Simulation summary

Compound, Space group, System, Theory, Remark, Result, observed
LaH₂I, "P3̄m1, No. 164", "nanosheet, layer count 1", PBEsol+D3, -, energy of cleavage 0.4 J/m2, -
FeAs4, C2/m, "(001) surface, 9.3 Å film", r2SCAN meta-GGA, -, average nearest-neighbor distance 2.336 Å; separation of the film's two opposite outermost atomic planes 7.788 Å; smallest interatomic separation 2.303 Å, -
(100) ZnCd₄S₅ surface, "Imm2, No. 44", 6.1 Å thick, SG4, doubtful: it includes the strain energy of another functional's geometry, surface formation energy 0.4 J/m2, -
Ge₃N₄, "P31c, No. 159", "Rh_Ge (site 2 of 2), 1 of 12 replaced", GGA-PBEsol, -, ΔE_sub 4.2 eV, -
LaScGeO5, C2/c, "Ba substituting for La, 1 in 4", r2SCAN+D3(BJ), -, total magnetic moment per cell 1 μ_B; maximum spin magnetic moment on a single atom 0.748 μ_B, -
wolframite-type TaGaO₄, -, "Al_Ta, 1 of 4 replaced", r2SCAN-L, -, computed maximum gap around the Fermi energy 3.184 eV; computed HOMO-LUMO gap 0.341 eV, "undoped TaGaO4 (P2/c): band gap 4.61 eV (powder, diffuse reflectance)"
NdTlS2, R-3m, "(11-20) surface, 4.1 Å film", PBEsol+SOC, -, surface formation energy 0.5 J/m2, -
Mg4ZrZn5, P4/mmm, "(110) surface, 4.5 Å film", GGA-PBEsol, -, vacuum work function 3.6 eV, -
(100) Pb₃SSe₂ surface, "P2₁/m, No. 11", 14.8 Å thick, HSE06 hybrid DFT, -, computed band gap 1.3 eV, -
(100) NiNb₂Ge₂ surface, "C2/m, No. 12", 8.6 Å thick, HSE12s, -, vacuum work function 4.3 eV, -
Zn₂SiO₄-II, -, "Rh_Si, 1 of 6 replaced", GGA-PBEsol, -, total magnetic moment per cell 1 μ_B; maximum spin magnetic moment on a single atom 0.462 μ_B, -
Al5GaSi6P6, Cm, -, BEEF-vdW, doubtful, CBM effective mass 0.36 m_0, -
InPt₅, -, "film, in (010) orientation,, ~8 Å slab cut parallel to the {110} planes of the cubic parent structure", WC, -, mean density of states in a window of roughly ±0.2 eV centred on EF 1.241 states/eV per atom, -
(010) SnZnCu₂SeTe₃ surface, "Cm, No. 8", 8.5 Å thick, r2SCAN meta-GGA, -, electron affinity 3.7 eV, -
SnTi₃, "Pm3̄m, No. 221", "Cd_Sn, 1 of 8 replaced", BEEF-vdW, -, ΔE_sub 1.1 eV, -
Sn₃CuRh₄La₂, "P4̄m2, No. 115", "Vac_La×, calculated in a cell of 30 atoms", r2SCAN+SOC, -, mean density of states in a window of roughly ±0.4 eV centred on EF 0.534 states/eV per atom, -
Y₂CSe, "P6₃/mmc, No. 194", "Cl_Se, 1 of 8 replaced", PET-MAD-S 1.6 (machine-learned potential), -, ΔE_sub -0.4 eV, -
K2NaRhH6, P-3m1, "Ba substituting for K, 1 in 12", HSE06 hybrid DFT, doubtful, total magnetic moment per cell 0.500 μ_B; maximum spin magnetic moment on a single atom 0.041 μ_B, -
(010) AlLaO₃ surface, "C2/c, No. 15", 9.8 Å thick, revTPSS, -, valence band maximum below the vacuum level 5.3 eV, -
(100) NiAgO₂ surface, "C2/m, No. 12", 10.4 Å thick, HSE06 hybrid DFT, doubtful: this k-mesh is coarse for a metal, valence band maximum below the vacuum level 6.1 eV, -
Pd₂MnO₆, "P3̄1m, No. 162", -, r2SCAN+rVV10, -, unit cell dimension a 5.163 Å; lattice parameter c 4.269 Å, -
(110) Zn₄Cr surface, "I4/m, No. 87", 12.6 Å thick, vdW-DF, -, mean density of states in a window of roughly ±0.2 eV centred on EF 0.368 states/eV per atom; degree of spin polarisation around EF -16.53 %; maximum spin magnetic moment on a single atom 3.578 μ_B, -
BaS₂, "C2/c, No. 15", -, r2SCAN meta-GGA, -, computed maximum gap around the Fermi energy 2.009 eV; computed HOMO-LUMO gap 2.009 eV, "BaS2 (C2/c): optical gap 2.7 eV (give or take 0.1, taken as an indirect gap, at room temperature, from a Tauc plot of transmittance, on a polycrystalline film)"
(100) Zn₂Hg₂CdSe₅ surface, "I4̄m2, No. 119", 6.3 Å thick, DFT-LDA, -, valence band maximum below the vacuum level 5.5 eV, -